Thermal expansion at 300 K: theory against experiment

Cr5B3 (I4/mcm). Calculations give 6 10⁻⁶/K with r²SCAN. In the lab it is 13.7 10⁻⁶/K (Cr5B3 type).

K2Mg2(SO4)3 (P213). Calculations give 14 10⁻⁶/K with r²SCAN and 13.2 10⁻⁶/K with r²SCAN, quasi-harmonic to first order. In the lab it is 13 10⁻⁶/K (langbeinite, 298 K).

orthorhombic perovskite LaGaO3. Calculations give 7.7 10⁻⁶/K with fully quasi-harmonic phonons in HSE06 (with r²SCAN's k-mesh correction) and 7.4 10⁻⁶/K with first-order quasi-harmonic phonons in HSE06 (with r²SCAN's k-mesh correction). In the lab it is 9 10⁻⁶/K (orthorhombic) and 10.55 10⁻⁶/K (orthorhombic, 298 K).

quartz (SiO2) (P3221). Calculations give 14.08 10⁻⁶/K with GGA-PBEsol, 5.536 10⁻⁶/K with PET-OMAD-S (machine-learned potential) and 8.1 10⁻⁶/K with r²SCAN. In the lab it is 14 10⁻⁶/K (quartz, quartz sand).

B1 NbC. Calculations give 5.391 10⁻⁶/K with GGA-PBEsol, 6.7 10⁻⁶/K with r²SCAN, 5.388 10⁻⁶/K with LDA, 6.7 10⁻⁶/K with r²SCAN, fully quasi-harmonic, 6.4 10⁻⁶/K with r²SCAN+rVV10, 6.321 10⁻⁶/K with GGA-PBE, 8.7 10⁻⁶/K with PET-OMAD, quasi-harmonic to first order, on a structure that the potential relaxed and DFT didn't, by a learned potential and 8.626 10⁻⁶/K with PET-OMAD-S (machine-learned potential). In the lab it is 6.6 10⁻⁶/K (B1 (NaCl), MC_x), 6.5 10⁻⁶/K (298 K) and 6.7 10⁻⁶/K (fcc).

rutile-type CrO2. Calculations give 5.8 10⁻⁶/K with r²SCAN, quasi-harmonic to first order and 6 10⁻⁶/K with r²SCAN. In the lab it is -15 10⁻⁶/K (rutile, along c, 298 K), 16.2 10⁻⁶/K (in the basal plane, 298 to 563 K) and -10.3 10⁻⁶/K (along c, 298 to 563 K).

α-Ga. Calculations give 20.82 10⁻⁶/K with PET-OMAD-S (machine-learned potential), 18.4 10⁻⁶/K with r²SCAN and 18.99 10⁻⁶/K with GGA-PBEsol. Measurements give 18 10⁻⁶/K (polycrystal, 298 K, CRC Handbook value), 18.3 10⁻⁶/K (273 to 373 K, mean linear) and 18.1 10⁻⁶/K (orthorhombic, 298 K).

CoSb3 skutterudite. Calculations give 8.5 10⁻⁶/K with r²SCAN. In the lab it is 9.9 10⁻⁶/K (skutterudite, 300 to 800 K, synchrotron powder XRD).

forsterite (Mg2SiO4). Calculations give 9.1 10⁻⁶/K with r²SCAN, quasi-harmonic to first order and 9.3 10⁻⁶/K with r²SCAN. Experiment gives 10 10⁻⁶/K (forsterite, technical insulator ceramic), 11 10⁻⁶/K (forsterite, 273 to 1698 K), 10.31 10⁻⁶/K (forsterite, 298 to 773 K) and 10.5 10⁻⁶/K (forsterite, ceramic).

K2NiF4-type Sr2TiO4. Calculations give 11.1 10⁻⁶/K with r²SCAN and 11 10⁻⁶/K with r²SCAN, quasi-harmonic to first order. Measurements give 12.25 10⁻⁶/K (K2NiF4 type, along a, 298 to 1273 K).

orthorhombic CaHfO3 (Pnma). Calculations give 8.1 10⁻⁶/K with first-order quasi-harmonic phonons in HSE06 (with r²SCAN's k-mesh correction), 8.6 10⁻⁶/K with PBEsol, fully quasi-harmonic, 8.2 10⁻⁶/K with r²SCAN, 7.3 10⁻⁶/K with a learned potential, quasi-harmonic to first order, on a structure that the potential relaxed and DFT didn't, 7.9 10⁻⁶/K with r²SCAN, quasi-harmonic to first order, 8.3 10⁻⁶/K with PBEsol, quasi-harmonic to first order and 8.4 10⁻⁶/K with fully quasi-harmonic phonons in HSE06 (with r²SCAN's k-mesh correction). Measurements give 7.28 10⁻⁶/K (298 to 1273 K).

CaB6 (Pm-3m). Calculations give 6.02 10⁻⁶/K with PET-OMAD-S (machine-learned potential), 5.732 10⁻⁶/K with GGA-PBE and 5.464 10⁻⁶/K with GGA-PBEsol. Measurements give 6.5 10⁻⁶/K (cubic) and 6.48 10⁻⁶/K (CaB6 type).